DFT results

| formula | symmetry | measured | method | volume per atom [Å³ per atom] |
|---|---|---|---|---|
| C14H18Cl4MoN2 | C2/m, monoclinic | volume 11.22 Å³/atom (293 K, diffraction) | r²SCAN+rVV10 | 10.5 |
| La2GaSb4 | P-4m2, tetragonal | - | r²SCAN+rVV10 | 29.0 |
| Sr2Cu | C2/m, monoclinic | - | r2SCAN | 37.7 |
| Pt8Cu2Sn | C2/m, monoclinic | - | r2SCAN | 15.1 |
| ScPtSi3 | Cmmm, orthorhombic | - | r2SCAN | 16.9 |
| Ra4LuMn3O12 | R-3m, rhombohedral | - | r²SCAN+U | 14.2 |
| La4AuSn8 | Pmm2, orthorhombic | - | r2SCAN | 29.1 |
| Ba2NiAu6Ge | R-3m, rhombohedral | - | r2SCAN | 23.8 |